Calculated properties

[GW (G0W0 from r2SCAN)] CuAlSTe (space group Cc), under biaxial strain of +2% in the (001) plane: computed E_g (direct) = 2.117 eV
[HSE] BaSrCa2P2O (space group I4mm): computed electronic band gap = 1.49 eV
[GGA-PBEsol] MoPt2 (space group Immm), under uniaxial strain of -1% in the [010] direction: volume per atom = 14.8 A^3/atom; vs experiment: unstrained MoPt2 (Immm): volume 14.77 Å³/atom (diffraction)
[GGA-PBEsol] MoNiCuAl (space group F-43m): compression modulus = 192 GPa
[r2SCAN+rVV10] Zr2GaBi3 (space group P-4m2): computed electronic band gap = 0.00 eV
[GFN1-xTB (tight binding)] α-Sn (space group Fd-3m), +1% biaxial strain in the (110) plane: volume per atom = 34.8 A^3/atom; vs experiment: unstrained Sn (Fd-3m): volume 34.19 Å³/atom (diffraction)
[GGA-PBEsol] Nb2Cr (space group I4/mcm): softest optical mode frequency at q = 0 (negative if unstable) = -81.63 cm^-1
[r²SCAN] ZrAuCu (space group P-6m2): unit-cell parameter a = 4.472 Å, unit-cell edge length c = 2.934 Å, crystallographic density D_x = 11.49 g/cm^3, average nearest-neighbor distance = 2.699 Å
[r²SCAN] NbV2Zn3 (space group C2/m), with the lattice vectors of NbV2Al3: average DOS within approximately ±0.2 eV of the Fermi level = 0.718 states/eV per atom
[GGA-PBEsol] MoGa2Al (space group I4/mmm): E_f = -0.15 eV/atom
[GFN1-xTB (tight binding)] Sn3Ge8Pb (space group P3m1), under biaxial strain of -1.5% in the (11-20) plane: softest optical mode frequency at q = 0 (negative if unstable) = 21.50 cm^-1
[PET-OMat-S (machine-learned potential)] ordered Sr0.5Ca0.5S (space group R-3m): volume per atom = 25.6 A^3/atom
[SevenNet-l3i5 (machine-learned potential)] HfSn2O6 (space group P-31m) (remark: without LO-TO splitting): maximum zone-center phonon frequency (no LO-TO splitting) = 690 cm^-1
[mBJ+SOC] AgAlSe2 (space group P-4m2), under biaxial strain of +1.2% in the (001) plane: computed electronic band gap = 1.72 eV; vs experiment: unstrained AgAlSe2 (chalcopyrite, I-42d): band gap 2.55 eV
[PET-OMat-S (machine-learned potential)] NiCo2In3 (space group P4/mmm): Voigt–Reuss–Hill shear modulus = 38.36 GPa, aggregate Young's modulus Y (VRH) = 103.6 GPa, C11 = 138.5 GPa, C12 = 99.21 GPa, C13 = 106.6 GPa, C33 = 138.3 GPa
[PET-MAD-S 1.6 (machine-learned potential)] Zn2Si (space group Fm-3m), +2% biaxial (001) strain at constant perpendicular cell length (remark: without LO-TO splitting): maximum zone-center phonon frequency (no LO-TO splitting) = 187 cm^-1